First-principles data

When GeSiO4 (space group No. 65) is calculated with GW (G0W0 from r2SCAN), the calculated direct band gap is 6.134 eV.
We ran vdW-DF3-opt1 on a 2D sheet of GaAlSeS (space group No. 156) (thickness of 4 layers) and found that its calculated direct band gap is 0.602 eV.
Measurements on bulk BaNb2O6 (C2221) find a band gap of 3.77 eV (powder, diffuse reflectance). We ran HISS on a (110) slab of BaNb2O6 (space group No. 12) (d_slab = 10.8 Å) and found that its calculated direct band gap is 6.160 eV.
When a (010) slab of Ga3AlSeTe5 (space group No. 8) (d_slab = 6.2 Å) is calculated with r2SCAN+rVV10, the calculated direct band gap is 1.220 eV.
When FrLiMgTe2 (space group No. 119) is calculated with HISS, the calculated direct band gap is 3.439 eV.
We ran HSE06@PBE on a sheet of WMoSSe3 (space group Pm) (2 layers) and found that its calculated direct band gap is 1.657 eV.
We ran LAK on the (110) surface of GeSi3 (space group I-42d) (15.5 Å film, hydrogen-capped) and found that its calculated direct band gap is 1.462 eV.
When a (100) slab of RbMgSb (space group No. 129) (d_slab = 7.3 Å) is calculated with HSEsol+SOC, the calculated direct band gap is 1.192 eV.